Calculated properties

1. VTe2, sheet: DFT-PBEsol work function 4.6 eV
2. disilicon carbide (Si<sub>2</sub>C) (P3m1), under an applied pressure of 4 GPa: DFT-PBEsol change in volume -2.840 %
3. C<sub>4</sub>Ge<sub>4</sub>Si<sub>7</sub>Ta (P3m1): SevenNet-l3i5 (machine-learned potential) volume 15 Å³ per atom
4. BC<sub>2</sub>O (Pmm2): DFT-PBEsol volume 9 Å³ per atom
5. half-Heusler yttrium platinum bismuthide, uniaxial strain ε = -1% along [111]: DFT-PBE lattice constant a 6.737 Å, density 10.71 g/cm³, mean distance to the nearest neighbour 2.900 Å, shortest distance from Y to its first shell of neighbours 2.900 Å, longest distance from Y to its first shell of neighbours 2.923 Å, mean transverse strain 0.306 % [expt.: unstrained YPtBi (half-Heusler (MgAgAs type), F-43m): a = 6.64 Å (single crystal, X-ray diffraction)]
6. InNbO4 (Cmmm), -1% biaxial strain in the (001) plane: CHGNet 0.3.0 (machine-learned potential) energy relative to the unstrained cell 1.905 meV/atom, mean in-plane stress, positive in tension -2.426 GPa
7. PbSeTeZn (P3m1), fixed ZnHgSeTe cell: PW91 density of states at the Fermi level 0.040 states/eV per atom
8. zinc telluride (ZnTe), +1.5% (110) biaxial strain: bond-order (force field) volume 28 Å³ per atom [expt.: unstrained ZnTe (F-43m): volume = 28.22 Å³/atom (diffraction)]